| Compound | Space group | Case | Functional | Volume [Å³/atom] | observed |
|---|---|---|---|---|---|
| Co3S2 | #155 | - | DFT-r2SCAN | 13.2 | - |
| tetragonal europium orthovanadate | #141 | - | r2SCAN+rVV10 | 13.8 | - |
| Mg3NiFe2O8 | #166 | - | r2SCAN+U | 10.2 | - |
| MgNi2H6 | #227 | - | DFT-r2SCAN | 7.0 | - |
| Na4OI2 | #139 | - | DFT-r2SCAN | 24.5 | volume 24.67 Å³/atom (diffraction) |
| LiEuInS3 | Cmcm | - | r2SCAN+rVV10 | 20.1 | - |
| La4Y7Mg7Zn2 | #99 | - | DFT-r2SCAN | 28.2 | - |
| Ni2CrTiO6 | #146 | - | DFT-r2SCAN | 9.7 | - |
| HfTa2VO6 | #1 | nonmagnetic calculation | DFT-PBE | 13.6 | - |
| ErS2 | #140 | - | DFT-r2SCAN | 20.0 | - |
| Na3Cr4O12 | #146 | - | DFT-r2SCAN | 15.2 | - |
| Pr2MgGe2 | P4/mbm | - | DFT-r2SCAN | 25.0 | volume 24.42 Å³/atom (diffraction) |
| KSi2BO6 | #146 | - | DFT-r2SCAN | 12.8 | KSi2BO6 (P212121): volume 12.23 Å³/atom (diffraction) |
| KMgBi | #129 | - | HSEsol | 32.8 | - |
| lanthanum tantalum oxynitride (LaTaON2) | #33 | - | DFT-PBE | 13.5 | - |
| K2CrF4 | #139 | - | r2SCAN+U | 15.9 | - |
| Hg3MnTe4 | P-43m | - | DFT-r2SCAN | 34.5 | - |
| silver carbonate (Ag2CO3) | #1 | - | r2SCAN+D4 | 12.6 | Ag2CO3 (P21/m): volume 12.57 Å³/atom (diffraction) |
| ThMn12-type YFe12 | I4/mmm | - | DFT-r2SCAN | 13.2 | - |
| Na3ScBr6 | #14 | - | r2SCAN+rVV10 | 27.1 | Na3ScBr6 (P-31c): volume 29.78 Å³/atom (diffraction) |
| CsW2O6 | Fd-3m | - | DFT-PBEsol | 15.3 | - |
| zinc titanium nitride (ZnTiN2) | #186 | - | DFT-r2SCAN | 10.6 | - |
| CsRbTc2I6 | #225 | - | DFT-r2SCAN | 41.0 | - |
| KNa3Si4 | Cc | - | DFT-r2SCAN | 25.7 | - |
| strontium metatantalate (SrTa2O6) | #162 | - | DFT-PBE | 14.8 | SrTa2O6 (Pnma): volume 13.12 Å³/atom (diffraction) |
| CoMoN2 | P63/mmc | - | DFT-r2SCAN | 9.5 | - |
| alpha-tetraphosphorus pentasulfide | - | - | r2SCAN+D4 | 24.6 | P4S5 (P21/m): volume 23.20 Å³/atom (diffraction) |
| K2InH2(BH4) | #11 | - | DFT-r2SCAN | 17.4 | - |
| NiAcF6 | C2/m | - | r2SCAN+U | 12.6 | - |
| NiMnO3 | P212121 | - | r2SCAN+rVV10 | 9.0 | - |
| CuVF7 | C2/m | - | r2SCAN+U | 11.7 | - |
| LaMnCuGe2 | I-4m2 | - | DFT-r2SCAN | 18.9 | - |